Calculated properties

HSE06 hybrid DFT gives LaMg3N3 (P-31m) a calculated band-gap energy of 2.6 eV.
GGA-PBE gives ZrO2 (Cmcm) a calculated band-gap energy of 4.3 eV. As measured, ZrO2 (P21/c) has a band gap of 5.5 eV.
r2SCAN meta-GGA predicts that Li4MnO3 (Cm) has a calculated band-gap energy of 2.7 eV.
r2SCAN meta-GGA gives Cs4Ni3In5 (P-3m1) (spin polarization neglected) a calculated band-gap energy of 0.0 eV.
HSE06 hybrid DFT predicts that SiH3Br (Cmc21) has a calculated band-gap energy of 6.0 eV.
r2SCAN meta-GGA gives DyRh4In3 (I4/mmm) (remark: 4f levels left out) a calculated band-gap energy of 0.0 eV.
HSE06 hybrid DFT predicts that Tl2CdSiTe4 (I-42m) has a calculated band-gap energy of 1.1 eV.
HSE06 hybrid DFT gives Li5AgS3 (Imm2) a calculated band-gap energy of 3.7 eV.